optB88-vdW gives Hf2Ti2C3N [R3m] (at 3 GPa) an atomic volume of 11.0 Å³/atom.

GGA-PBE gives MoNi15Al4 [P4/mmm, no. 123] an atomic volume of 11.4 Å³/atom.

GGA-PBEsol gives a sheet of argentic fluoride a length of lattice vector b of 5.907 Å, an avg. NN distance rNN of 2.073 Å and a geometric thickness (center to center of the outermost atoms) of 1.807 Å.

PBE+D3 gives ringwoodite (dimagnesium silicate) (remark: doubtful: it includes the strain energy of another functional's geometry) a formation energy from the elements of -2.85 eV per atom. Experiment gives Mg2SiO4 (Fd-3m) a formation enthalpy of -2127 kJ/mol (ringwoodite, 298 K).

GGA-PBE predicts that GeSiO3 [Amm2, no. 38] (remark: without LO-TO splitting) has a highest-frequency Γ mode without LO–TO splitting of 891 cm⁻¹.

GGA-PBEsol predicts that MnCoGe [P63/mmc] has a formation energy from the elements of -0.23 eV per atom.

r²SCAN predicts that Ca2BiTaO6 [Pmm2, no. 25] (remark: without LO-TO splitting) has a highest-frequency Γ mode without LO–TO splitting of 808 cm⁻¹.

PW91 predicts that a sheet of VSnSe4 has a D(E) averaged from about 0.2 eV below to about 0.2 eV above EF of 0.530 states/eV per atom, a DOS spin polarization near EF of 66.96 % and a maximum site-projected spin moment of 1.273 μ_B.

GGA-PBEsol predicts that rock-salt HfN [Fm-3m] has a K0 of 291 GPa. When HfN (Fm-3m) is measured, the bulk modulus is 306 GPa (rock salt).

rev-vdW-DF2 predicts that TaW3S8 [Imm2, no. 44] has a density of 7.505 g/cm³, an avg. NN distance rNN of 2.424 Å, a cell length a of 3.210 Å, a length of lattice vector b of 24.50 Å, a unit-cell edge length c of 5.563 Å and an average nearest-neighbor distance at the 3-coordinate S site of 2.430 Å.

r²SCAN predicts that Mg2GeSiN4 [Pc, no. 7] (at 10 GPa) has a calculated direct band gap of 4.686 eV.

PET-MAD-S 1.6 (machine-learned potential) predicts that Ge2Si [I-4m2, no. 119] (+1% biaxial strain in the (110) plane) has a wavenumber of the lowest-lying optical phonon at the Brillouin zone centre (negative if imaginary) of 85.34 cm⁻¹.

r²SCAN predicts that TaNbN2 [P3m1] (remark: doubtful: it includes the strain energy of another functional's geometry) has a formation energy from the elements of -0.94 eV per atom.

GGA-PBE predicts that lithium metatantalate [C2/c, no. 15] has a closest interatomic contact involving tantalum of 1.928 Å.

PW91 gives NbMoN2 [P-3m1, no. 164] (+3% biaxial strain in the (0001) plane) a D(E) averaged from about 0.2 eV below to about 0.2 eV above EF of 0.492 states/eV per atom.

r²SCAN predicts that cubic dititanium carbide (+1.5% biaxial strain in the (001) plane) has a calculated energy gap of 0.00 eV.

GGA-PBE gives Bi2YAlO6 [P4/mmm, no. 123] a formation energy from the elements of -1.82 eV per atom.

PET-OMat-S (machine-learned potential) gives MnSnO3 [R3c] an atomic volume of 12.3 Å³/atom. In experiments on MnSnO3 (R-3), the volume is 12.02 Å³/atom (diffraction).

GGA-PBEsol predicts that NiMn [R-3m, no. 166] (+3% biaxial strain in the (0001) plane) has a D(E) averaged from about 0.2 eV below to about 0.2 eV above EF of 1.675 states/eV per atom and a Fermi-surface average of vF of 2.755 10⁵ m/s.

PET-MAD-S 1.6 (machine-learned potential) gives tiemannite (mercury(II) selenide) (+1.2% biaxial strain in the (111) plane) a strain energy of 2.105 meV atom⁻¹ and an average of the two in-plane principal stresses (tension taken as positive) of 0.938 GPa.

r²SCAN predicts that Sr2HfTiO6 [Pmm2] (+1.5% biaxial strain in the (010) plane) has a cell length a of 4.086 Å, a length of lattice vector b of 7.904 Å, a unit-cell edge length c of 4.118 Å, a density of 6.212 g/cm³, an avg. NN distance rNN of 2.103 Å and a shortest Ti–neighbor distance in the first coordination shell of 1.834 Å.

LDA gives Hf3AlC [Pm-3m, no. 221] a wavenumber of the lowest-lying optical phonon at the Brillouin zone centre (negative if imaginary) of 134.4 cm⁻¹.

rev-vdW-DF2 predicts that manganous bromide [C2/m, no. 12] (at 3 GPa) has a cell length a of 6.464 Å, a length of lattice vector b of 3.736 Å, a unit-cell edge length c of 5.887 Å, a density of 5.016 g/cm³, an avg. NN distance rNN of 2.635 Å and a shortest Mn–neighbor distance in the first coordination shell of 2.635 Å. When MnBr2 (CdI2 type, P-3m1) at ambient pressure is measured, the density is 4.385 g/cm³ (298 K, pycnometry in toluene).

r²SCAN gives MgZnO2 [C2/m] (+3% uniaxial strain along [010]) a strain energy of 6.630 meV atom⁻¹ and a tension-positive uniaxial stress of 7.256 GPa.